DFT results

compound & space group & system & functional & remark & atomic volume [Å^3/atom] & expt. \\
\hline
In$_2$Ga$_2$SSe$_3$ & P3m1, trigonal & - & PBE+D3(BJ) & - & 26 & - \\
W$_4$SSe$_7$ & Cm, monoclinic & under uniaxial strain of +1.5% in the [100] direction & GFN1-xTB (tight binding) & - & 19 & - \\
L10 FePt & P4/mmm & -0.8% biaxial strain in the (001) plane & DFT (r2SCAN) & - & 14 & unstrained FePt (P4/mmm): volume 13.80 Å³/atom (diffraction) \\
wurtzite MgTe & - & - & DFT-PBE & - & 34 & volume 33.00 Å³/atom (diffraction) \\
Ru$_4$CoNiAl$_6$ & Cmmm, orthorhombic & (001) biaxial strain, ε = -1% & MACE-MPA-0 (machine-learned potential) & - & 13 & - \\
Si$_3$GeSn$_2$ & Imm2, orthorhombic & - & PET-OMAD-S (machine-learned potential) & - & 25 & - \\
WMoSe$_4$ & Cc, monoclinic & - & rev-vdW-DF2 & - & 21 & - \\
Ba2Ag2PBi & P-6m2 & +0.75% biaxial strain in the (11-20) plane & PET-MAD-S 1.6 (machine-learned potential) & - & 30 & - \\
Nb3V2CN4 & Amm2 & +3% biaxial strain in the (010) plane & DFT (r2SCAN) & - & 11 & - \\
zinc-blende ZnO & - & (111) biaxial strain, ε = +1.5% & DFT-PBEsol & - & 12 & unstrained ZnO (P63mc): volume 11.80 Å³/atom (diffraction) \\
Ge$_3$Si & R3m, rhombohedral & (11$\bar{2}$0) biaxial strain, ε = -1.2% & SevenNet-0 (machine-learned potential) & - & 22 & - \\
SiC & Imm2, orthorhombic & - & DFT (r2SCAN) & - & 11 & SiC (R3m): volume 10.34 Å³/atom (diffraction) \\
orthorhombic NiSi & Pnma, orthorhombic & - & DFT-PBE & - & 12 & volume 12.10 Å³/atom (diffraction) \\
PbSnS$_2$ & R$\bar{3}$m, rhombohedral & - & AM05 & - & 25 & - \\
rock-salt LaAs & Fm-3m & +0.5% uniaxial strain along [111] & DFT-PBEsol & - & 29 & unstrained LaAs (Fm-3m): volume 28.72 Å³/atom (diffraction) \\
NbWMo$_6$ & Pmmm, orthorhombic & under uniaxial strain of +2.4% in the [100] direction & MACE-MPA-0 (machine-learned potential) & - & 16 & - \\
Zr$_2$S$_3$Se & P3m1, trigonal & - & r²SCAN+rVV10 & - & 24 & - \\
Mg14SiBi & Amm2 & -0.75% biaxial strain in the (001) plane & DFT-PBE & - & 23 & - \\
orthorhombic MgGeN$_2$ & Pna2$_1$, orthorhombic & (001) biaxial strain, ε = -1% & DFT (LDA) & - & 11 & - \\
Ti$_3$Co$_3$GeSi$_2$ & P$\bar{6}$, hexagonal & under uniaxial strain of -1.2% in the [1$\bar{1}$00] direction & DFT (LDA) & - & 12 & - \\
Sr$_2$HfMnO$_6$ & P4/mmm, tetragonal & - & DFT-PBEsol & not the ground state & 12 & - \\
Ba$_2$ZrTiO$_6$ & Amm2, orthorhombic & - & DFT-PBE & - & 14 & - \\
Ge$_7$Si & P3m1, trigonal & - & GFN1-xTB (tight binding) & - & 24 & - \\
Fe$_3$AlO$_6$ & R3, rhombohedral & - & DFT-PBE & - & 10 & - \\
MgSnO$_2$ & P4mm, tetragonal & - & PBE+D3(BJ) & doubtful & 17 & - \\
In$_3$GaP$_4$ & P$\bar{4}$3m, cubic & - & CHGNet 0.3.0 (machine-learned potential) & - & 25 & - \\
SiGe & P-6m2 & at 2 GPa & GFN1-xTB (tight binding) & - & 22 & - \\
Zr$_2$GeSiO$_8$ & P$\bar{4}$m2, tetragonal & (100) biaxial strain, ε = +3% & DFT (LDA) & - & 25 & - \\
LiCoF4 & P21/c & - & DFT-PBE & - & 11 & volume 10.61 Å³/atom (diffraction) \\
BaTiGe & P4/nmm, tetragonal & (001) biaxial strain, ε = +1.6% & DFT-PBE & - & 33 & - \\
W2C & Pnnm & - & r²SCAN+SOC & - & 12 & - \\
Mn$_2$NiCuSb$_2$ & R3m, rhombohedral & - & DFT-PBE & - & 18 & - \\